formula	space group	case	measured	theory	theoretical band gap [eV]
La3LuO4Bi4S8	I4mm	-	-	HSE06+D3(BJ)	1.30
Br5 In1 Tl4	I4/m, No. 87	-	-	GW (G₀W₀@r2SCAN)	3.17
Cu1 Fe4 Rh5	P4/mmm, No. 123	(101) facet, 8.8 Å thick film	-	HISS	0.00
Br5 Cl1 Cs2 Ir1	I4mm, No. 107	(100) facet, 11.0 Å thick film	-	DFT-LDA	0.00
CoCu	P4/nmm	(100) surface, 5.4 Å film	-	DFT (PBEsol)	0.00
Al1 O6 Sc1 Y2	P21/c, No. 14	-	-	HSE06 hybrid DFT	6.34
Ag3Ga2AlS6	I-4	-	-	HSE06 hybrid DFT	2.57
KAg2VO4	I-42m	(100) surface, 5.8 Å film	-	HISS	3.19
GeC	P2/m	sheet, 3 layers	-	DFT-LDA	0.00
Ge2 Ni1 Y1	Cmcm, No. 63	(100) facet, 4.0 Å thick film	-	HSE06 hybrid DFT	0.00
perovskite Ti3AlC	-	-	-	SCAN	0.00
As2 O3	C2, No. 5	2D sheet, 3L	bulk As2 O3 (phase not stated): band gap = 4.0 eV (approximate value)	HSE06+D3	4.85
Al3 La1 Sc2	-	(110) thin film, around 12 Å in thickness, indices relative to the ordered structure's axes, outermost Al exchanged for In	-	HSE06 hybrid DFT	0.00
N2 Sc2 Zr1	R-3m, No. 166	(11-20) facet, 9.6 Å thick film	-	HSE06 hybrid DFT	0.00
Pd2 Sr2 Zn3	C2/m, No. 12	(110) facet, 11.4 Å thick film	-	r2SCAN meta-GGA	0.00
Ag2 Cd1 S4 Si1	Pmn21, No. 31	-	band gap = 2.56 eV (powder, diffuse reflectance)	DFT (PBEsol)	1.04